Calculated properties

Within GW (G₀W₀@LDA), Mg2AsCl (P3m1) ((0001) biaxial strain, ε = -1.2%) is found to have a calculated band gap of 1.87 eV.

TiWO5 (I4mm) was studied in PBE, where its calculated smallest valence-to-conduction band gap at the same k-point equals 0.734 eV.

MgCdSn2O6 (R3) (at 5 gigapascals) was studied in PBEsol, where its hole effective mass (harmonic mean over directions) equals 2.134 m_0.

rocksalt gallium phosphide (Fm-3m) was studied in PET-MAD-S 1.6 (machine-learned potential), where its ΔH_f equals -0.03 eV/atom. In experiments on GaP (zincblende, F-43m), the formation enthalpy is -100.2 kJ/mol (298 K).

Within LDA, PdPtSTe (Pmm2) is found to have a volume per atom of 21.6 A^3/atom.

Within PBE, aluminum tantalate (Cmc2_1) is found to have a ΔH_f of -2.72 eV/atom.

Within RPBE, Zr3Mo2Si3 (P63/mcm) is found to have a volume per atom of 17.4 A^3/atom.

Within PBE, nickel disilicide (Fm-3m) is found to have a volume per atom of 13.5 A^3/atom. Measurements on it find a volume of 13.17 Å³/atom (diffraction).